First-principles data

Within revPBE+D3(BJ), Li₂ClBr (space group P3m1) (+2% biaxial strain parallel to (0001)) is found to have a strain energy per atom of 1.846 meV atom⁻¹ and an avg. in-plane stress (+ = tension) of 0.685 GPa.
Within GGA-PBEsol, HfZrTi2Si4 (space group Pm) is found to have a shortest Si–neighbor distance in the first coordination shell of 2.417 Å and a longest Si bond length in the first coordination shell of 2.850 Å.
Within GGA-PBE, Mg₂SSe (space group Cm) is found to have an electron effective mass m* of 0.23 m_0.
WSSe (space group P-3m1) (-1% uniaxial strain along [11-20]) was studied in PBE+D3(BJ), where its lattice parameter a equals 3.212 Å, its length of lattice vector c equals 12.49 Å, its mass per unit volume equals 8.828 g/cm³, its average nearest-neighbor distance equals 2.447 Å, its shortest W–neighbor distance in the first coordination shell equals 2.408 Å and its longest W bond length in the first coordination shell equals 2.534 Å.
TlSe-type InGaSe₂ (-4.5% biaxial strain parallel to (100)) was studied in rVV10, where its strain energy per atom equals 24.35 meV atom⁻¹ and its avg. in-plane stress (+ = tension) equals -3.371 GPa.
Al₃P₂As (space group P3m1) was studied in GW (G0W0@PBE), where its calculated energy gap equals 1.95 eV.
Within MACE-MPA-0 (machine-learned potential), strontium chromium rhenium oxide (space group Fm3̄m) (-0.5% biaxial strain parallel to (001)) is found to have a strain energy per atom of 0.520 meV atom⁻¹ and an avg. in-plane stress (+ = tension) of -1.362 GPa.
Co₂GeSi (space group P2₁) (+1.5% [010]/[001] shear strain) was studied in MACE-MPA-0 (machine-learned potential), where its strain energy per atom equals 0.897 meV atom⁻¹ and its tangential stress equals 1.659 GPa.
Within GGA-PBE, Cu3SbSe4 (space group R3m) (at 1.5 GPa) is found to have a lattice parameter a of 3.944 Å, a length of lattice vector c of 40.76 Å, a mass per unit volume of 5.699 g/cm³ and an average nearest-neighbor distance of 2.419 Å. As measured, Cu3SbSe4 (I-42m) at ambient pressure has a density of 6 g/cm³ (298 K, pycnometric).
Within HSE06@PBE, InBPSb (space group R3m) is found to have a calculated energy gap of 1.02 eV.
rock salt titanium(III) nitride (uniaxial [001] strain of +1.5%) was studied in MEAM (force field), where its atomic volume equals 9.6 Å³ per atom. Experimentally, unstrained TiN (Fm-3m) has a volume of 9.51 Å³/atom (diffraction).
Pb4C3Ge (space group P-4m2) (at 4 GPa) was studied in r2SCAN meta-GGA (remark: doubtful), where its N(E) within ~0.2 eV of EF equals 0.172 states/eV per atom.